DFT results

Zr4AuGe (space group P4/mcc) by r2SCAN meta-GGA -> lattice constant a 6.704 Å, lattice constant c 5.514 Å
tetragonal CaNi2Ga2 (space group #139) by r2SCAN meta-GGA -> lattice constant a 4.098 Å, lattice constant c 9.784 Å, density 6.003 g/cm³, mean distance to the nearest neighbour 2.522 Å, shortest distance between two atoms 2.327 Å
D019 Ti3In (space group #194), Sn incorporated on the Ti sublattice, site fraction 1/18 by r2SCAN meta-GGA -> lattice constant a 5.946 Å, lattice constant c 4.792 Å, mean distance from the doped site to its 12 nearest neighbours 2.982 Å, change in volume per atom 1.218 %
monoclinic Ca5Au2 (space group #15) by r2SCAN meta-GGA -> lattice constant a 16.83 Å, lattice constant b 6.905 Å, lattice constant c 7.709 Å, density 4.446 g/cm³, mean distance to the nearest neighbour 3.006 Å, β of the conventional cell 97.64 °; vs expt.: a = 16.857, b = 6.809, c = 7.746 Å (diffraction, on the paper's own axes)